Simulation summary

- TaNbV2O10 [Pm, no. 6]: revPBE hole effective mass (harmonic mean over directions) 3.924 m_e
- silicon carbide [P3m1, no. 156], at a pressure of 0.5 GPa: GFN1-xTB (tight binding) (remark: doubtful: it relaxed to a cell whose proportions differ from the given one's by over 8%) mean atomic volume 11.8 Å3/atom [expt.: SiC (R3m) at ambient pressure: volume = 10.33 Å³/atom (diffraction)]
- PbGe5 [C2/m, no. 12], uniaxial [100] strain of +3%, laterally clamped: WC DOS within ~0.4 eV of E_F 0.207 states/eV per atom, longitudinal stress in uniaxial tension (+) or compression (−) 2.736 GPa
- PbFe2TiO6 [R3]: HSE net spin moment 0.00 μ_B/atom
- Ga4PAs2Sb [I-42m, no. 121], in the In4PAs2Sb lattice: GGA-PBEsol lowest zone-center optical phonon frequency (negative if imaginary) 76.37 cm^-1
- PdFeCo3Ni3 [P4mm, no. 99]: PET-OMat-S (machine-learned potential) E_f 0.00 eV/atom
- ScSn3Si4 [Pm-3m, no. 221], (001)-plane biaxial strain: +0.75%: GGA-PBE mean atomic volume 22.6 Å3/atom
- GeBiInTe4 [I-4m2, no. 119]: MACE-MPA-0 (machine-learned potential) mean atomic volume 32.3 Å3/atom